Simulation summary

According to PBE+U, CdNi2GeO5 [P4/nmm] has a mean atomic volume of 12.1 Å³/atom.

At the PET-MAD-S 1.6 (machine-learned potential) level, HfTiN2 [P4/nmm] shows a mean atomic volume of 10.7 Å³/atom.

At the PET-OMat-S (machine-learned potential) level, AuYSeTe [P3m1] (at 2 GPa) shows a mean atomic volume of 29.4 Å³/atom.

At the r²SCAN level, InAgO [P4/mmm] shows a mean atomic volume of 17.4 Å³/atom.

According to PET-MAD-S 1.6 (machine-learned potential), TiTaAl4 [Amm2] has a mean atomic volume of 15.7 Å³/atom.

At the MACE-MPA-0+D3(BJ) (machine-learned potential) level, BaAl2TiO6 [I-42m] shows a mean atomic volume of 10.8 Å³/atom.

At the r²SCAN level, Mo2AlC MAX phase (at 3 GPa) shows a mean atomic volume of 13.0 Å³/atom.

At the GGA-PBE level, AlInGa4N6 [Cm] shows a mean atomic volume of 12.2 Å³/atom.

In experiments on unstrained SbI3 (R-3), the volume is 42.20 Å³/atom (diffraction). At the PET-MAD-S 1.6+D3(BJ) (machine-learned potential) level, trigonal SbI3 (+3% biaxial strain in the (0001) plane) shows a mean atomic volume of 42.5 Å³/atom.

As measured, In2O3 (R-3c) has a volume of 12.61 Å³/atom (diffraction). According to revPBE, In2O3 [Pnma] has a mean atomic volume of 13.2 Å³/atom.

According to GGA-PBEsol, ScAlN2 [P3m1] has a mean atomic volume of 12.3 Å³/atom.

When unstrained InAs (F-43m) is measured, the volume is 27.79 Å³/atom (diffraction). According to GGA-PBEsol, zinc-blende InAs [F-43m] (-1.6% biaxial strain in the (001) plane) has a mean atomic volume of 28.4 Å³/atom.

Measurements on AlN (P63mc) find a volume of 10.43 Å³/atom (diffraction). At the rSCAN level, AlN shows a mean atomic volume of 10.4 Å³/atom.

In experiments on unstrained K2NaAlF6 (Fm-3m), the volume is 13.36 Å³/atom (diffraction). According to PET-MAD-S 1.6 (machine-learned potential), K2NaAlF6 [Fm-3m] (+1% biaxial strain in the (111) plane) has a mean atomic volume of 13.3 Å³/atom.

At the PET-OMat-S (machine-learned potential) level, TaSb2PO10 [Amm2] shows a mean atomic volume of 15.1 Å³/atom.

According to WC, Na2TiCrO6 [P4/mmm] has a mean atomic volume of 10.6 Å³/atom.

According to SevenNet-0 (machine-learned potential), Cd2SeSO8 [Pm] (+1% biaxial strain in the (001) plane) has a mean atomic volume of 13.9 Å³/atom.

At the GGA-PBE level, BaSrHfTiO6 [F-43m] shows a mean atomic volume of 13.5 Å³/atom.

According to GGA-PBEsol, Cs2KAsI6 [Fm-3m] has a mean atomic volume of 45.5 Å³/atom.

When TaSe2 (P63/mmc) is measured, the volume is 21.67 Å³/atom (diffraction). According to PBE+D3(BJ), 4Hb-TaSe2 [P63/mmc] has a mean atomic volume of 20.8 Å³/atom.

In experiments on unstrained Ag2CO3 (P21/m), the volume is 12.57 Å³/atom (diffraction). According to vdW-DF-C09, monoclinic Ag2CO3 (+4.5% biaxial strain in the (100) plane) has a mean atomic volume of 12.6 Å³/atom.

According to r²SCAN, Bi2SbTe3 [P-3m1] (-0.8% biaxial strain in the (0001) plane) has a mean atomic volume of 32.5 Å³/atom.

Measurements on Pd2Si (P-62m) find a volume of 13.94 Å³/atom (diffraction). At the MACE-MPA-0 (machine-learned potential) level, Pd2Si [I4/mmm] (remark: doubtful) shows a mean atomic volume of 15.7 Å³/atom.

In experiments on Al2Cu (I4/mcm), the volume is 14.96 Å³/atom (diffraction). At the GGA-PBEsol level, θ-Al2Cu shows a mean atomic volume of 14.5 Å³/atom.